First-principles data

compound, symmetry, system, functional, calculated smallest direct gap [eV], experiment
LuTiNO2, I212121, on the lattice of LaTiNO2, HISS, 3.302, -
HfO₆TiZr, P3m1, -, DD-r2SCANH, 4.781, -
Ga₂InSb₃, C2/m, -, HSE, 0.424, -
AtBr₃, Cmc2₁, -, rVV10, 1.003, -
CuK₅O₄, C2/m, -, HSE, 2.569, -
Pb₅Se₃Te₂, Immm, -, HSE, 0.830, -
Al₄CN₂O, I4̄2m, at 9 GPa, HSE, 3.637, -
ScAlO3, P21/m, -, GGA-PBEsol, 5.032, -
GeSi₆Sn, Pmm2, -, HSE, 0.857, -
baddeleyite-type O₂Ti, P2₁/c, under +4.5% shear between [100] and [010], HSE, 3.951, "unstrained O2Ti (anatase, I41/amd): smallest direct gap = 3.98 eV (experiment quoted from earlier work)"
Cd2Mg2SeTe3, Pmm2, -, HSE, 2.110, -
Li₂MgSnTe₄, I4̄, -, DD-r2SCANH, 2.656, -
scheelite-type CaMoO₄, I4₁/a, (110) plane strained biaxially by +0.5%, mBJ, 4.312, "unstrained CaMoO4 (tetragonal scheelite, I41/a): band gap = 3.79 eV (powder, UV-vis diffuse reflectance)"
Zn3S2Se, R3m, +3% biaxial strain in the (0001) plane, HSE, 2.722, -
OsGa3, P42/mnm, -, HSE, 1.501, -
GaGeO₃, P3̄1m, at the lattice parameters of GaSiO₃, DD-RSH-CAM, 6.756, -